DFT results

## MoS2, isolated sheet, +1.5% biaxial strain in its plane
HSE06 results
calculated band gap: 2.02 eV

## ScAlO3 [#161]
HSE06 results
calculated band gap: 6.71 eV

## Ti2CN [#164], +2.25% uniaxial strain along [0001], other dimensions held
PBEsol results
calculated band gap: 0.00 eV

## Cd6HgTe7 [R3m], -3% uniaxial strain along [0001]
RPBE results
calculated band gap: 0.37 eV

## PtCo2Al6 [#123], at 8 GPa
PBEsol results
calculated band gap: 0.00 eV

## Pt3TeS2Se3, sheet, +2% biaxial strain in its plane
GFN1-xTB (tight binding) results
calculated band gap: 1.01 eV

## rock-salt SrSe [Fm-3m]
PBE+D3(BJ) results
calculated band gap: 2.17 eV
observed: band gap 3.81 eV (NaCl type, single crystal, 2 K, indirect, X conduction band to Γ valence band)

## SnO2 [#180]
PBE results
calculated band gap: 1.84 eV
observed: SnO2 (rutile, P42/mnm): band gap 3.5 eV

## Ti3NbCo8 [#160], -1.5% biaxial strain in the (11-20) plane
PBEsol results
calculated band gap: 0.00 eV

## ordered In0.875Ga0.125 [#65]
PBEsol results
calculated band gap: 0.00 eV

## HfZrSnO6 [P3m1], at 15 GPa
GW (G0W0@PBE) results
calculated band gap: 4.29 eV

## CuScSbCl [#160]
r²SCAN+D3(BJ)-ATM results
calculated band gap: 0.00 eV

## ordered Si0.5Sn0.5 [#51], +1.5% biaxial strain in the (001) plane
r2SCAN results
calculated band gap: 0.00 eV

## LiAgF4 [#14], +4.5% uniaxial strain along [100], other dimensions held
PBE0@PBE results
calculated band gap: 4.56 eV

## MnPt5Ni6 [#123]
WC results
calculated band gap: 0.00 eV

## La2AlNiO6 [#123]
HSE06 results
calculated band gap: 0.00 eV

## TiWO5 [Pmm2], +1.6% uniaxial strain along [010]
LDA results
remark: doubtful: the gap is so narrow that the bands may be crossed or inverted
calculated band gap: 0.13 eV

## AgBP2S6, isolated sheet, -0.75% biaxial strain in its plane
PBE0@PBE results
calculated band gap: 3.03 eV

## ordered Cd0.5Zn0.5SnO3 [#146]
HSE06@PBE results
calculated band gap: 2.94 eV

## cubic LaTiO3 [#221], -2.4% biaxial strain in the (001) plane
r²SCAN+rVV10 results
calculated band gap: 0.00 eV
observed: unstrained LaTiO3 (Pnma): band gap 0.2 eV (300 K, optical conductivity)

## LaOF [#129]
HSE06 results
calculated band gap: 3.76 eV

## ordered Cd0.5Hg0.5Se0.25Te0.75 [#160], +1.5% biaxial strain in the (0001) plane, other dimensions held
PBE results
calculated band gap: 0.00 eV

## rutile NiF2
PBE+U results
remark: doubtful
calculated band gap: 1.56 eV
observed: band gap 9.0 eV

## CsRbPb2Sn2O7 [#143]
PBE+D3 results
calculated band gap: 2.85 eV

## Cd4SSe3 [Pmm2], at 2 GPa
rev-vdW-DF2 results
calculated band gap: 0.00 eV

## Pb2Cd2SnSe5 [#160]
HSEsol results
calculated band gap: 0.63 eV

## ordered Zn0.5Cd0.5Te [#123]
SCAN results
calculated band gap: 0.00 eV

## ordered Mg0.5Zn0.5Al2O4 [#216], +1.2% biaxial strain in the (001) plane
vdW-DF2 results
calculated band gap: 4.51 eV

## Au6AsPO8 [P23], on the lattice of Ag6AsPO8
vdW-DF results
calculated band gap: 0.00 eV

## Sr2GaTaO6 [#87], -1% uniaxial strain along [001]
HSE06@PBE results
calculated band gap: 6.02 eV

## K2Na3Br5 [I4/mmm]
HSE06 results
calculated band gap: 5.33 eV

## Sn3STe2 [#164], P-3m1 order with 33% unlike pairs
HSE06 results
remark: doubtful: the step to a band edge, which was taken from another method's bands, may not hold here
calculated band gap: 0.15 eV